Calculated properties

With DFT-PBEsol, we obtain for GaAlNp (P6/mmm, No. 191) (SL with (m, n) = (2, 2)) an average DOS within approximately ±0.4 eV of the Fermi level of 1.593 states/eV per atom, a spin polarisation in the vicinity of the Fermi level of 38.57 % and a largest local magnetic moment (spin contribution) of 3.294 Bohr magnetons.
Calculations on Ta3Te (Pm-3n, No. 223) with N12 yield an atomic volume of 17.8 Å³/atom.
Calculations on PtV5 (Cmmm, No. 65) with v2-sregTM yield an average DOS within approximately ±0.4 eV of the Fermi level of 0.880 states/eV per atom.
Calculations on Pt2TeSeS2 (P3m1, No. 156) (SL with (m, n) = (1, 1)) with rev-vdW-DF2 yield a theoretical band-gap energy of 0.00 eV.
Calculations on CoFeSc4 (I422, No. 97) with rVV10 (remark: doubtful: it includes the strain energy of another functional's geometry) yield an enthalpy of formation of -0.19 eV atom⁻¹.
With DFT-PBEsol, we obtain for AgCuRu2Mg4 (P4/mmm, No. 123) (SL with (m, n) = (1, 1)) an elastic constant C33 of 145.7 GPa, an elastic constant C44 of 79.45 GPa, a Hill-averaged Poisson ratio of 0.272, a vL (polycrystal) of 5.331 km/s, a polycrystalline transverse sound velocity of 2.985 km/s and a Debye temperature from elastic wave velocities of 398.4 K.
Calculations on Ba2TaNbO6 (Pmma) (2 + 2 superlattice) with MACE-MPA-0 (machine-learned potential) yield a G_Hill of 73.79 GPa, an E_Hill of 191.5 GPa, a Hill-averaged Poisson ratio of 0.298, a vL (polycrystal) of 5.841 km/s, a polycrystalline transverse sound velocity of 3.134 km/s and a Debye temperature from elastic wave velocities of 429.8 K.
With DFT-PBEsol, we obtain for ordered Cr2Al0.5Ga0.5 (P4/nmm, No. 129) (SL with (m, n) = (2, 2)) an average DOS within approximately ±0.4 eV of the Fermi level of 0.775 states/eV per atom, a G_Hill of 105.6 GPa, a Hill-averaged Poisson ratio of 0.281, a vL (polycrystal) of 7.064 km/s, a polycrystalline transverse sound velocity of 3.899 km/s and a Debye temperature from elastic wave velocities of 562.8 K.
Calculations on InPdNiCoSb (Pmm2, No. 25) (SL with (m, n) = (1, 1)) with PET-OMat-S (machine-learned potential) yield a G_Hill of 45.49 GPa, an E_Hill of 121.6 GPa, a Hill-averaged Poisson ratio of 0.336, a vL (polycrystal) of 4.500 km/s, a polycrystalline transverse sound velocity of 2.236 km/s and a Debye temperature from elastic wave velocities of 291.6 K.
With DFT-HSE06, we obtain for PbCaLi4P2H2 (C2/m, No. 12) (SL with (m, n) = (2, 2)) a theoretical band-gap energy of 0.00 eV.
Calculations on PbSnIn4Zn2Sr2 (P4mm, No. 99) (SL with (m, n) = (2, 2)) with DFT-r2SCAN yield an enthalpy of formation of -0.38 eV atom⁻¹.
Calculations on SnAg2P2 (P-3m1, No. 164) with SevenNet-0 (machine-learned potential) yield an enthalpy of formation of 0.10 eV atom⁻¹.
Calculations on MgAs2 (I4_122, No. 98) with SG4 (remark: doubtful) yield an average ε∞ of 12.47 and an isotropically averaged refractive index n(λ → ∞) of 3.531.
As measured, SnNi3 (P63/mmc) has a formation enthalpy of -93.8 kJ/mol. Calculations on L12 SnNi3 (Pm-3m, No. 221) with RPA@r2SCAN yield an enthalpy of formation of -0.20 eV atom⁻¹.
With PET-MAD-S 1.6 (machine-learned potential), we obtain for Li2LaYCu4P4 (P-3m1) (1 + 1 superlattice) an atomic volume of 15.6 Å³/atom.
Calculations on InHg2LiSe2S2 (P-4, No. 81) (SL with (m, n) = (2, 2)) with AM05 yield an average electron effective mass of 0.12 m₀.
Experiment gives InSe (rhombohedral, R3m) a band gap of 1.32 eV (indirect). Calculations on NaCl-type indium monoselenide with DFT-HSE06 yield a theoretical band-gap energy of 0.00 eV.
Calculations on PdAg2Au2 (Pmmm) (1 + 1 superlattice) with DFT-r2SCAN yield a mean bond length at the Ag site for 12-fold coordination of 2.878 Å.
With DFT-r2SCAN, we obtain for Al3Ta2 (C2/m, No. 12) an atomic volume of 16.4 Å³/atom.
With DFT-r2SCAN, we obtain for TiHfZr2Si4 (Pm, No. 6) (SL with (m, n) = (1, 1)) an atomic volume of 16.8 Å³/atom.
Measurements on Mg2PN3 (Cmc21) find a band gap of 5.0 eV (powder, diffuse reflectance). With mBJ, we obtain for Mg2PN3 (Cmc2_1, No. 36) a theoretical band-gap energy of 5.28 eV.
With DFT-PBEsol, we obtain for SnMgPbTe3 (P3m1, No. 156) an enthalpy of formation of -0.48 eV atom⁻¹.
With SevenNet-0 (machine-learned potential), we obtain for Zr2SrBaAs4 (P-6m2, No. 187) (SL with (m, n) = (1, 1)) an enthalpy of formation of -1.12 eV atom⁻¹.
Calculations on TiRu2Nb (P4/mmm, No. 123) with revTPSS yield an average DOS within approximately ±0.4 eV of the Fermi level of 1.117 states/eV per atom.
With DFT-PBEsol, we obtain for Ni3CuRhTa (R3m, No. 160) a theoretical band-gap energy of 0.00 eV.
Calculations on Au2KAs (I-42d, No. 122) with DFT-PBEsol yield an average electron effective mass of 0.24 m₀.
Calculations on Sc3ZnN (Pm-3m) with PET-MAD-S 1.6 (machine-learned potential) yield a B0 of 120 GPa.
Calculations on Sn4Ca2Se3S3 (P2/m, No. 10) (SL with (m, n) = (1, 1)) with DFT-PBEsol yield a G_Hill of 31.78 GPa, an E_Hill of 80.49 GPa, a Hill-averaged Poisson ratio of 0.266, a vL (polycrystal) of 4.513 km/s, a polycrystalline transverse sound velocity of 2.547 km/s and a Debye temperature from elastic wave velocities of 288.1 K.
Calculations on Cu2Co8WTa (P-4m2, No. 115) (SL with (m, n) = (2, 2)) with DFT-r2SCAN yield a R(589 nm) of 58.95 %, a refractive index at a wavelength of 589 nm of 3.220, an extinction coefficient k at 589 nm of 3.683, a refractive index at a wavelength of 193 nm of 0.989 and an extinction coefficient k at 193 nm of 2.195.
With MS-B86bl, we obtain for Zr2Mg (R-3m, No. 166) an average DOS within approximately ±0.4 eV of the Fermi level of 0.818 states/eV per atom.
Calculations on a free-standing 2D crystal of CrSCl (chromium sulfide chloride) (parallel bilayer, Cl-on-Cr stacking) with TM (remark: doubtful) yield a valence band maximum below the vacuum level of 6.58 eV.
With DFT-r2SCAN, we obtain for Zn2SeS (P-4m2) (1 + 1 superlattice) an atomic volume of 21.1 Å³/atom.